First-principles data

- rock-salt BaTe(110) slab [Fm-3m], 12.5 Å film: GGA-PBE E_vac − E_CBM 2.60 eV [experimental value: BaTe (cubic, Fm-3m): electron affinity 1.43 eV (298 K)]
- AlGaN2, (11-20) film, about 8 Å thick, with Sc for the outermost Ga: r²SCAN E_vac − E_CBM 1.80 eV
- MgTe, (11-20) film, about 9 Å thick: GGA-PBEsol E_vac − E_CBM 3.27 eV
- Sb4Se3Te3, sheet: PBEsol+D3 (remark: doubtful) E_vac − E_CBM 4.70 eV
- Ga2Al3P2As3 [Imm2], (100) surface, 7.9 Å film: GGA-PBEsol E_vac − E_CBM 4.30 eV
- Pb2SSe(100) slab [P4/nmm], 6.4 Å film: WC E_vac − E_CBM 3.76 eV
- AgCuCl2 [P3m1], (11-20) surface, 7.9 Å film: GGA-PBE E_vac − E_CBM 4.11 eV
- AlGaAs2 [P-4m2], (100) surface, 14.3 Å film: HSE06@PBE E_vac − E_CBM 3.98 eV
- monoclinic HfO2(001) slab [P21/c], 10.3 Å film: optB88-vdW E_vac − E_CBM 3.62 eV [experimental value: HfO2 (phase not stated): electron affinity 2.7 eV]
- γ-InSe, sheet, 3 layers: r2SCAN+D3(BJ) E_vac − E_CBM 4.59 eV [experimental value: InSe (layered, R3m): electron affinity 4.45 eV (few layers)]
- Sb2S3 [C2/m], sheet, 2 layers: PBE+D3(BJ) E_vac − E_CBM 4.79 eV
- Sr4As2O [I4/mmm], (100) surface, 4.9 Å film: GGA-PBE E_vac − E_CBM 2.01 eV
- GeNNaO(100) slab [Pca21], 11.2 Å film: GGA-PBEsol E_vac − E_CBM 3.26 eV
- InGa4P5 [R3m], (11-20) surface, 5.9 Å film: GGA-PBEsol E_vac − E_CBM 4.98 eV
- GeS, neutral S-on-Ge antisite (SGe) in a sheet, 32-atom cell: r²SCAN (remark: doubtful) E_vac − E_CBM 3.50 eV
- Mo2STe3 [Cm], sheet, 2 layers: r²SCAN (remark: doubtful) E_vac − E_CBM 4.65 eV
- ScCuS2 [P3m1], (11-20) surface, 3.8 Å film: GGA-PBE E_vac − E_CBM 3.73 eV
- sphalerite TeZn(110) slab, 4.4 Å film: r²SCAN E_vac − E_CBM 2.90 eV [experimental value: TeZn (zincblende, F-43m): electron affinity 3.53 eV]
- thorite (O4SiTh), (110) surface plane, 7.6 Å film: HSE E_vac − E_CBM 2.38 eV
- MgTe2Zn(11-20) slab [P3m1], 8.8 Å film: HSE06@PBE E_vac − E_CBM 3.05 eV
- α-cristobalite SiO2 [P41212], (001) surface, 10.3 Å film: GGA-PBE E_vac − E_CBM 4.01 eV [experimental value: SiO2 (amorphous): electron affinity 0.9 eV (300 K, approximate)]
- PdAs2 [Pa-3], (001) surface, 6.0 Å film: optB88-vdW E_vac − E_CBM 4.90 eV
- β-AlLi5O4(010) slab, 9.6 Å film: GGA-PBEsol E_vac − E_CBM 1.65 eV
- wurtzite OZn(10-10) slab, 5.7 Å film: r²SCAN E_vac − E_CBM 4.29 eV [experimental value: electron affinity 4.6 eV ((10-10) face)]